cubic Na3(SeO4)F (P-43m)
functional: hybrid DFT (HSE06)
calculated minimum direct energy gap: 6.44 eV

Nb9O21(PO4) (C2)
functional: r²SCANh
calculated minimum direct energy gap: 3.74 eV
density ρ: 4.52 g/cm^3

monoclinic Hg3(AsO4)2 (P21/c)
functional: hybrid DFT (HSE06)
calculated minimum direct energy gap: 2.77 eV

orthorhombic Li5OBr3 (Immm)
functional: PBE0
calculated minimum direct energy gap: 6.50 eV
density ρ: 3.25 g/cm^3

tetragonal SnN2H2 (I-42d)
functional: hybrid DFT (HSE06)
calculated minimum direct energy gap: 3.02 eV

tetragonal CsLiMnS2 (I-4m2)
functional: hybrid DFT (HSE06)
calculated minimum direct energy gap: 3.94 eV

hexagonal CsYO2 (P63/mmc)
functional: hybrid DFT (HSE06)
calculated minimum direct energy gap: 4.52 eV

NaVO3 (P21/m)
functional: DFT (r2SCAN)
calculated minimum direct energy gap: 3.43 eV
expt.: NaVO3 (C2/c): band gap 3.1 eV (powder, 295 K, diffuse reflectance)

rhombohedral CsPaF6 (R-3)
functional: hybrid DFT (HSE06)
calculated minimum direct energy gap: 6.68 eV

orthorhombic AuAlSe2 (Ibam)
functional: hybrid DFT (HSE06)
calculated minimum direct energy gap: 2.22 eV

orthorhombic AgCuZrS3 (Pmma)
functional: hybrid DFT (HSE06)
calculated minimum direct energy gap: 1.08 eV
density ρ: 4.95 g/cm^3
E_compound − E_competing phases: 12 meV per atom

trigonal CsGeVO4 (P3m1)
functional: hybrid DFT (HSE06)
calculated minimum direct energy gap: 3.75 eV

YBiWO6 (C2)
functional: hybrid DFT (HSE06)
calculated minimum direct energy gap: 3.51 eV

tetragonal Hg2SeBr2 (I-4m2)
functional: HSE06+D3
calculated minimum direct energy gap: 1.31 eV
density ρ: 6.91 g/cm^3
E_compound − E_competing phases: 60 meV per atom

Rb2K(TeO3)F (Cm)
functional: hybrid DFT (HSE06)
calculated minimum direct energy gap: 5.26 eV

PtSe (P42/mmc)
functional: hybrid DFT (HSE06)
calculated minimum direct energy gap: 1.26 eV

tetragonal TlSbS2 (P4122)
functional: hybrid DFT (HSE06)
calculated minimum direct energy gap: 1.36 eV
density ρ: 5.23 g/cm^3
E_compound − E_competing phases: 21 meV per atom
expt.: TlSbS2 (P-1): smallest direct gap 1.69 eV (300 K, reflectivity); TlSbS2 (weissbergite, P-1): density 5.79 g/cm³

rhombohedral PbHfO3 (R3c)
functional: DFT (r2SCAN)
calculated minimum direct energy gap: 3.47 eV
expt.: PbHfO3 (perovskite, Pbam): band gap 3.4 eV (optical measurement)

monoclinic BiSb(PO4)2 (Pm)
functional: hybrid DFT (HSE06)
calculated minimum direct energy gap: 5.50 eV

rhombohedral Sr2NCl (R-3m)
functional: hybrid DFT (HSE06)
calculated minimum direct energy gap: 2.92 eV

rutile GeO2 (P42/mnm)
functional: hybrid DFT (HSE06)
calculated minimum direct energy gap: 3.74 eV
expt.: band gap 4.68 eV (rutile, 10 K, optical absorption)

orthorhombic Mn3SeS2 (Immm)
functional: hybrid DFT (HSE06)
calculated minimum direct energy gap: 2.73 eV

tetragonal AuI (I41/amd)
functional: hybrid DFT (HSE06)
calculated minimum direct energy gap: 3.11 eV

tetragonal NaAlTe2 (I4/mcm)
functional: hybrid DFT (HSE06)
calculated minimum direct energy gap: 2.03 eV